Simulation summary

Q: What does SG4 give for γ-TiAl (space group P4/mmm, no. 123)?
A: The computed VBM–CBM gap is 0.00 eV.
As measured, TiAl (phase not stated) has a band gap of 0 eV (metallic, no gap).

Q: What does PBEsol give for Cd5Zn2Se3Te4 (space group R3m, no. 160)?
A: The compression modulus is 48 GPa.

Task: estimate the PET-OMat-S (machine-learned potential) result for Mn3Fe2Ni (space group P3m1).
Answer: volume per atom 10.9 Å3/atom

Task: estimate the vdW-DF3-opt1 result for Ta2WTiSe8 (space group P-6m2, no. 187) (remark: doubtful: it includes the strain energy of another functional's geometry).
Answer: heat of formation -0.80 eV/atom

Task: estimate the vdW-DF3-opt1 result for rock-salt HgS.
Answer: volume per atom 20.8 Å3/atom
As measured, HgS (F-43m) has a volume of 25.05 Å³/atom (diffraction).

Q: What does LAK give for Ti6In2C (space group Fm-3m, no. 225) (remark: doubtful: it includes the strain energy of another functional's geometry)?
A: The heat of formation is -0.36 eV/atom.

Task: estimate the SevenNet-0 (machine-learned potential) result for ordered Sc0.75Al0.25N (space group P21/m, no. 11).
Answer: volume per atom 10.7 Å3/atom

Task: estimate the HSE06 result for GaB4As3PSb (space group P1, no. 1) (biaxial ε_∥ = -1%, (100) plane).
Answer: computed VBM–CBM gap 1.49 eV

Q: What does PBEsol give for ordered Mg0.5Cd0.5O (space group Pmmn, no. 59)?
A: The volume per atom is 11.3 Å3/atom.

Task: estimate the SevenNet-l3i5 (machine-learned potential) result for Sn7Ge7Si2 (space group P3m1) (remark: without LO-TO splitting).
Answer: ω_max(Γ) 317 cm^-1

Q: What does TASK give for LaPbO2Br (space group I4mm, no. 107)?
A: The CBM effective mass is 0.53 m_0.

Task: estimate the r2SCAN result for AgAuGa8 (space group C222, no. 21).
Answer: volume per atom 18.5 Å3/atom

Task: estimate the HSE06+D3(BJ) result for C12H32N2S9 (space group C2, no. 5).
Answer: heat of formation -0.17 eV/atom

Q: What does rev-vdW-DF2 give for TiMo3Se2Te6 (space group P3m1, no. 156)?
A: The volume per atom is 24.5 Å3/atom.

Task: estimate the PET-OMat-S (machine-learned potential) result for Mn3Pb (space group Pm-3m, no. 221) (remark: not the ground state; without LO-TO splitting).
Answer: ω_max(Γ) 191 cm^-1

Q: What does BEEF-vdW give for Ta2W3Co4 (space group P-3m1, no. 164) (at the lattice parameters of Ta2W3Mo4)?
A: The net magnetization is 0.84 μ_B/atom.

Q: What does r2SCAN give for TcCuF6 (space group R-3, no. 148) (biaxial ε_∥ = +0.75%, (0001) plane)?
A: The volume per atom is 12.2 Å3/atom.

Q: What does PBEsol give for Mn3CoGa4 (space group P4/mmm, no. 123) (+2% biaxial (110) strain at constant perpendicular cell length) (remark: doubtful)?
A: The strain energy E_s is 10.44 meV atom⁻¹.

Q: What does r2SCAN+D3(BJ) give for Y6MoO12 (space group R-3, no. 148) (remark: without LO-TO splitting)?
A: The ω_max(Γ) is 767 cm^-1.

Q: What does PBEsol give for Pb4CdS4Se (space group R3m, no. 160) (at the lattice parameters of Pb4GeS4Se)?
A: The directional harmonic mean hole mass ⟨1/m_h*⟩⁻¹ is 0.193 m_0.

Q: What does HSE06 give for LiAgSiSSe2 (space group P21, no. 4)?
A: The volume per atom is 22.6 Å3/atom.

Task: estimate the HSE06 result for K2ZrTaS6 (space group Fm-3m, no. 225).
Answer: volume per atom 23.9 Å3/atom

Task: estimate the B1WC result for K2Se5 (space group C2/m, no. 12).
Answer: computed VBM–CBM gap 1.55 eV

Task: estimate the BEEF-vdW result for YbFeO3 orthoferrite (remark: 4f moments left out).
Answer: net magnetization 0.52 μ_B/atom
Measurements on YbFeO3 (Pnma) find a saturation moment per atom of 0.009 μB (orthoferrite, in a saturating field, weak ferromagnetic moment of canted antiferromagnet).

Q: What does SevenNet-0 (machine-learned potential) give for WSn3S5Se3 (space group Cm, no. 8)?
A: The heat of formation is -0.42 eV/atom.

Q: What does PBEsol give for CaLaY2Te4 (space group P2/m, no. 10)?
A: The computed VBM–CBM gap is 0.00 eV.

Q: What does r2SCAN give for TiMo2Cu (space group P4mm)?
A: The density ρ is 8.483 g/cm³, the avg. NN distance r_NN is 2.645 Å, the lattice parameter a is 3.181 Å, the cell parameter along the c axis is 5.867 Å and the average nearest-neighbor distance at the 14-coordinate Mo site is 2.865 Å.

Task: estimate the MACE-MPA-0 (machine-learned potential) result for VFe2 (space group Fd-3m, no. 227).
Answer: volume per atom 12.1 Å3/atom

Task: estimate the r2SCAN+D3(BJ) result for C16H11ClO (space group P1, no. 1) (remark: doubtful).
Answer: CBM effective mass 5.80 m_0

Q: What does PBEsol give for CaAl2As2 (space group R-3m)?
A: The volume per atom is 22.9 Å3/atom.

Q: What does PBEsol give for In2AlSb2As (space group P3m1, no. 156)?
A: The volume per atom is 30.7 Å3/atom.

Q: What does HISS give for La6Mn2InGaS14 (space group P3) (no spin)?
A: The computed VBM–CBM gap is 2.00 eV.